DFT-PBE run on Sn₂SSe (P4/mmm) finished: frequency of the lowest Γ-point optical mode (negative values denote imaginary frequencies) = -87.12 cm-1
AM05 run on CsCl-type CoAl finished: mean atomic volume = 11.2 Å3/atom
PBE+D3(BJ) run on GeSi₂O₆ (C222) finished: theoretical energy band gap = 4.56 eV
DFT-r2SCAN run on Sc₂TaNbO₈ (P2), -0.75% uniaxial strain along [001] finished: longest O–X distance (X = first-shell neighbor) = 2.204 Å, average transverse strain = 0.227 %
PBE+D3(BJ) run on 1T-HfSe2 (P-3m1) finished: Voigt–Reuss–Hill shear modulus = 27.16 GPa, E_VRH = 65.39 GPa, stiffness matrix element C11 = 120.6 GPa, stiffness matrix element C12 = 23.60 GPa, stiffness matrix element C13 = 8.96 GPa
DFT-PBEsol run on TiC (P3m1) finished: mean atomic volume = 11.1 Å3/atom; vs measured: TiC (Fm-3m): volume = 10.13 Å³/atom (diffraction)
DFT-PBEsol run on MoN (P63/mmc), -2.4% biaxial strain in the (0001) plane, other dimensions held finished: density of states within about 0.2 eV of the Fermi energy = 0.347 states/eV per atom, strain-induced change in total energy = 32.83 meV atom⁻¹, average in-plane stress (tensile positive) = -23.73 GPa
DFT-PBEsol run on InAlPAs (R3m), on the lattice of InGaPAs (remark: without LO-TO splitting) finished: ω_max(Γ) = 378 cm-1